DFT results

According to PBE, monoclinic Y₂CrTe₄ in P2/m has a formation energy from the elements of -0.94 eV/atom.
At the PBE level, orthorhombic GdTiSi₂ in Pmn2₁ shows a formation energy from the elements of -0.70 eV/atom.
According to HSE06, rhombohedral PbPtF₆ in R-3 has a formation energy from the elements of -1.86 eV/atom.
At the r2SCAN+U level, orthorhombic K₂MnP₂O₇ in Pmmn shows a formation energy from the elements of -2.46 eV/atom.
At the r2SCAN+D4 level, triclinic Al₂Si₂O₅(OH)₄ in P1 shows a formation energy from the elements of -2.45 eV/atom. Measurements on Al2Si2O5(OH)4 (P1) find a formation enthalpy of -4120 kJ/mol (powder, 298 K, drop-solution calorimetry in lead borate).
At the r²SCAN level, monoclinic Li₂LuScO₄ in P2₁/m shows a formation energy from the elements of -3.19 eV/atom.
According to HSE06, monoclinic Li₂Hf₄O₉ in C2/m has a formation energy from the elements of -3.19 eV/atom.
At the HSE06 level, orthorhombic Cs₂MoO₄ in Fddd shows a formation energy from the elements of -2.11 eV/atom. Measurements on Cs2MoO4 (Pnma) find a formation enthalpy of -1514.6 kJ/mol.
According to r²SCAN, demartinite (K₂SiF₆) has a formation energy from the elements of -3.42 eV/atom. In experiments on K2SiF6 (Fm-3m), the formation enthalpy is -2956 kJ/mol (298.15 K, National Bureau of Standards evaluated thermochemical data).
According to r²SCAN, hexagonal In₃GaS₄ in P-6m2 has a formation energy from the elements of -0.70 eV/atom.
According to r²SCAN, orthorhombic Li₅Fe₂N₄ in I222 has a formation energy from the elements of -0.48 eV/atom.
At the r²SCAN level, trigonal BiS₉ in P321 (treated as non-magnetic) shows a formation energy from the elements of 0.04 eV/atom.
According to r2SCAN+D4, SbBr3Cl2 in P63/mmc has a formation energy from the elements of -0.60 eV/atom.
According to PBE, orthorhombic Gd₃GaS₆ in Pnnm has a formation energy from the elements of -1.65 eV/atom.
According to HSE06, monoclinic Sr₉P₅N₁₂ in C2/m has a formation energy from the elements of -1.03 eV/atom.
At the PBEsol level, Ba2SrWO6 in P21/c shows a formation energy from the elements of -2.83 eV/atom.